Computed values

With LAK, we obtain for TaCr2 (Fd-3m) (+2% uniaxial strain along [111]) an atomic volume of 14.2 Å³/atom. Experimentally, unstrained TaCr2 (P63/mmc) has a volume of 14.11 Å³/atom (diffraction). Calculations on the magnesium titanium oxide Mg6TiO8 (No. 225) (under uniaxial strain of -1.5% in the [001] direction) with GGA-PBEsol yield an atomic volume of 9.9 Å³/atom. With GGA-PBEsol, we obtain for Pb4C3Ge (No. 121) a bulk modulus of 74 GPa. With HSE, we obtain for Pb2Ge3 (R-3m) (on the lattice of Sn2Ge3) a DOS within ~0.2 eV of EF of 0.139 states/eV per atom.